With PET-OMat-S (machine-learned potential), we obtain for SnGe₅SeTe₅ [Cm] a volume of 29 Å³ per atom.

Calculations on Sr2RuS4 [I4/mmm] (at 2 GPa) with WC yield a volume of 22 Å³ per atom.

Calculations on Ga5AlP2Sb4 [C2] (-0.8% biaxial strain in the (001) plane) with GGA-PBEsol yield a volume of 25 Å³ per atom.

Calculations on Hf₄C₃O [R-3m] with r²SCAN yield a volume of 12 Å³ per atom.

With PET-MAD-S 1.6 (machine-learned potential), we obtain for Sn₅S₃Se₂ [Immm] a volume of 26 Å³ per atom.

Calculations on Hf3C2 [P4/mbm] with MS1 yield a volume of 13 Å³ per atom.

With GGA-PBEsol, we obtain for Mo₂PbSrO₈ [I-4] a volume of 15 Å³ per atom.

Calculations on CdGeIn2O5 [P3m1] with rev-vdW-DF2 yield a volume of 14 Å³ per atom.

With GGA-PBEsol, we obtain for AgCo₄WNb₂ [Pmmm] a volume of 13 Å³ per atom.

Experiment gives SrCuSeF (P4/nmm) a volume of 18.25 Å³/atom (diffraction). Calculations on SrCuSeF [P4/nmm] with r²SCAN yield a volume of 18 Å³ per atom.

Calculations on AgPtF₆ [R-3] (at 8 GPa) with LDA yield a volume of 11 Å³ per atom.

As measured, Hf3N4 (I-43d) has a volume of 10.75 Å³/atom (diffraction). Calculations on cubic Hf3N4 [I-43d] with HISS yield a volume of 11 Å³ per atom.

Calculations on IrMnZr [Imma] with GGA-PBEsol yield a volume of 15 Å³ per atom.

In the lab, CuLaO3 (P4/mmm) at ambient pressure shows a volume of 11.59 Å³/atom (diffraction). Calculations on CuLaO₃ [Pm-3m] (at 4 GPa) with r2SCAN+SOC yield a volume of 11 Å³ per atom.

With GFN1-xTB (tight binding), we obtain for SnSi4CGe4 [I-4m2] a volume of 21 Å³ per atom.

With SevenNet-l3i5 (machine-learned potential), we obtain for Pb₂Te₃ [P1] a volume of 36 Å³ per atom.

Calculations on PbCuSc [P6₃mc] with r²SCAN yield a volume of 20 Å³ per atom.

With GGA-PBEsol, we obtain for YHfPt6 [Cmmm] (P4/mmm order) a volume of 16 Å³ per atom.

Calculations on CdAuAgSiS₄ [I-4] with HSE06 yield a volume of 22 Å³ per atom.

Calculations on Au₂Hf [I4/mmm] with GGA-PBEsol yield a volume of 18 Å³ per atom.

Calculations on SrRu2Se6 [P-31m] with LAK yield a volume of 24 Å³ per atom.

With HSE06, we obtain for Al₄GaP₅ [I-4m2] a volume of 20 Å³ per atom.

With MACE-MPA-0 (machine-learned potential), we obtain for TiZrSr₂O₆ [Fm-3m] a volume of 13 Å³ per atom.

Calculations on CoGe₂ (cobalt digermanide) [C2/m] with r²SCAN yield a volume of 14 Å³ per atom.